Q: What does GGA-PBEsol give for Mg2Cd2S3Se (Cmm2)?
A: The average volume per atom is 24 A^3/atom.

Task: estimate the vdW-DF3-opt1 result for tin monosulfide (Imm2, No. 44) (+1% uniaxial strain along [001]).
Answer: average volume per atom 24 A^3/atom
As measured, unstrained SnS (Pnma) has a volume of 24.31 Å³/atom (diffraction).

Q: What does r²SCAN give for BiInCs2Br6 (Fm-3m, No. 225)?
A: The average volume per atom is 41 A^3/atom.

Q: What does GGA-PBEsol give for CuSr2PAs (Cmc21, No. 36)?
A: The average volume per atom is 26 A^3/atom.